First-principles data

* zinc-blende AlN, -1.5% (001) biaxial strain: MEAM (force field) volume per atom 10.3 A^3/atom; vs experimental value: unstrained AlN (P63mc): volume 10.43 Å³/atom (diffraction)